Computed values

With PBE0@PBE, we obtain for zinc-blende GaP in No. 216 (biaxial ε_∥ = -0.75%, (001) plane) a calculated smallest direct gap of 3.546 eV. In experiments on unstrained GaP (F-43m), the smallest direct gap is 2.78 eV (E0 end point of the alloy series).
With WC, we obtain for K2NiF4-type Ba2O4Sn ([001] axis strained uniaxially by -0.8%) a calculated smallest direct gap of 3.176 eV.
Calculations on calcium magnesium arsenide (CaMg2As2) in No. 164 (biaxial ε_∥ = +1.5%, (0001) plane) with GW (G0W0@PBE) yield a calculated smallest direct gap of 2.230 eV.
Calculations on wurtzite GaN in No. 186 (biaxial ε_∥ = +0.8%, (11-20) plane) with r²SCAN yield a calculated smallest direct gap of 2.200 eV. Measurements on unstrained GaN (wurtzite, P63mc) find a band gap of 3.42 eV.
Calculations on Cs2TeI6 in Fm-3m (+1.6% biaxial strain in the (001) plane) with HSE06@PBE yield a calculated smallest direct gap of 2.191 eV.
With GW (G0W0@PBE), we obtain for Nowotny–Juza AsLiZn (external pressure of 8 GPa) a calculated smallest direct gap of 2.072 eV. In the lab, AsLiZn (F-43m) at ambient pressure shows a band gap of 1.5 eV (direct).
Calculations on BaF6Ge in No. 166 with r²SCAN yield a calculated smallest direct gap of 6.905 eV.
With GW (G0W0@PBE), we obtain for AlBN2 in No. 156 a calculated smallest direct gap of 6.665 eV.